compound & space group & system & theory & remark & result & measured \\
\hline
stannite-type Cu₂CdGeTe₄ & - & gold-for-copper substitution, 1 in every 8 substituted & HSE06 & - & computed gap between filled and empty levels 0.576 eV & - \\
Zr3AlC2 MAX phase & P63/mmc & Ga substituting for Al, 1 in 6 & r2SCAN+D3(BJ)-ATM & - & density of states within about 0.4 eV of the Fermi level 0.272 states/eV per atom & - \\
orthorhombic MgTa₂Se₃S & Pmn2₁ & - & HSE06 & doubtful: it includes the strain energy of another functional's geometry & energy of mixing from MgTa2S4 and MgTa2Se4 in the Pnnm structure 6.998 meV/atom & - \\
rhombohedral Mg₂FeTaO₆ & R3 & neutral tantalum vacancy, 40-atom cell, chemical potentials of the pure elements & HSE06 & not the ground state; doubtful: it includes the strain energy of another functional's geometry & formation energy 17.62 eV & - \\
CaMgSi2P4 & I-4 & (100) surface, 6.3 Å film & PET-OMat-S (machine-learned potential) & - & surface energy 0.77 J/m² & - \\
orthorhombic CaPb₄S₅ & Immm & - & r2SCAN & - & hole mass (harmonic mean over directions) 0.232 m_e & - \\
trigonal In₂GaAs₂Sb(10-10) surface & P-3m1 & 13.6-Å-thick slab & PBEsol & - & density of states within about 0.2 eV of the Fermi level 0.541 states/eV per atom & - \\
orthorhombic Ti₃Fe₅RuSi₃ & Imm2 & - & HSE06 & doubtful: it includes the strain energy of another functional's geometry & energy of mixing from TiFe2Si and TiRu2Si in the Fm-3m structure 20.38 meV/atom & - \\
tetragonal NiAl₂O₄ & I4₁/amd & carbon-for-nickel substitution, 1 in every 4 substituted & r2SCAN & doubtful: the cells may be in different spin or electronic states, so their differences needn't come from the stated change & density of states within about 0.4 eV of the Fermi level 0.108 states/eV per atom & - \\
rhombohedral LaAlO3 & R-3c & In substituting for Al, 1 in 8 & r2SCAN & - & lattice constant a 5.443 Å; lattice constant c 13.25 Å; mean distance from the doped site to its 6 nearest neighbours 2.086 Å; change in volume per atom 3.869 % & - \\
monoclinic Hf₂CoAu(010) surface & P2₁/m & 8.3-Å-thick slab & HSE06 & - & density of states within about 0.2 eV of the Fermi level 0.545 states/eV per atom & - \\
trirutile-type MgBi₂O₆(001) surface & - & 19.6-Å-thick slab & LDA & doubtful: the gap is so narrow that the bands may be crossed or inverted & computed smallest direct gap 0.024 eV & bulk MgBi2O6 (P42/mnm): optical gap 1.61 eV (diffuse reflectance) \\
tetragonal KMnCl₃ & P4/mbm & - & PBEsol & not the ground state & volume 23.9 Å³ per atom & - \\
monoclinic Hg₃Zn₂Te₅ & Cm & vanadium-for-zinc substitution, 1 in every 6 substituted & HISS & - & computed widest gap near the Fermi level 0.950 eV; computed gap between filled and empty levels 0.950 eV; net spin moment of the cell 3 μB; largest spin moment on one atom 2.751 μB & - \\
CaScTiPt2 & I-4m2 & - & r2SCAN+SOC & - & density of states within about 0.4 eV of the Fermi level 0.707 states/eV per atom & - \\
V3S4 & C2/m & - & PBEsol & - & volume 14.6 Å³ per atom & volume 15.62 Å³/atom (diffraction) \\
D024 TiPt3 & P63/mmc & Bi substituting for Pt (site 1 of 2), 1 in 24 & PBEsol & - & substitution energy 2.96 eV & - \\
Ta2WCu & - & (110) film, about 9 Å thick & PBEsol & - & work function 4.85 eV & - \\
Nb5V & C2/m & - & PET-MAD-S 1.6 (machine-learned potential) & - & volume 17.5 Å³ per atom & - \\
SrScHfPt₂ & - & (100) slab, thickness ≈ 9 Å, Ni substituted for the outermost Pt & PBEsol & - & density of states within about 0.2 eV of the Fermi level 1.075 states/eV per atom; spin polarisation near the Fermi level 4.40 %; largest spin moment on one atom 0.089 μB & - \\
trigonal CdAt₂ & P-3m1 & nanosheet, 1 ML & HSE06+D3 & - & computed band gap 2.83 eV & - \\
monoclinic Ag₄AuSn & C2/m & - & PBEsol & - & density of states within about 0.4 eV of the Fermi level 0.280 states/eV per atom; energy of mixing from Ag5Sn and Au5Sn in the C2/m structure -21.48 meV/atom & - \\
orthorhombic WGeSi & Fmm2 & - & HSEsol & - & density of states within about 0.4 eV of the Fermi level 0.102 states/eV per atom & - \\
MoSi2-type Au₂Al & - & indium-for-aluminum substitution, 1 in every 9 substituted & PBEsol & - & density of states within about 0.4 eV of the Fermi level 0.245 states/eV per atom & - \\
tetragonal SrIr₂Si₂ & I4/mmm & neutral nitrogen at an interstitial site, 25-atom supercell & r2SCAN+SOC & - & density of states within about 0.4 eV of the Fermi level 0.291 states/eV per atom & - \\
In2B2PAs3 & Cm & (010) surface, 3.7 Å film & HSE12s & - & electron affinity 3.84 eV & - \\
monoclinic WInO₄(010) surface & P2₁/c & 7.2-Å-thick slab & r2SCAN & - & work function 5.30 eV & - \\
K2NiF4-type K₂CoF₄(001) surface & - & 6.5-Å-thick slab & PBEsol & - & net magnetic moment 0.43 μB per atom & - \\
hexagonal SrPt₃Ga₂ & P6/mmm & neutral strontium vacancy, 36-atom cell, chemical potentials of the pure elements & HSE06 & doubtful: it includes the strain energy of another functional's geometry & formation energy 3.16 eV & - \\
cubic Cr₃Pd & Pm-3n & - & PBEsol & - & formation energy 0.20 eV per atom & - \\
monoclinic Rb₂NaMnO₄ & P2₁/m & sulfur-for-oxygen substitution (site 1 of 3), 1 in every 16 substituted & BEEF-vdW & doubtful: it includes the strain energy of another functional's geometry & substitution energy 1.87 eV & - \\
rhombohedral Sc₄Pt₂AgZn(11-20) surface & R-3m & 7.0-Å-thick slab & HISS & doubtful: it includes the strain energy of another functional's geometry & surface energy 1.31 J/m² & - \\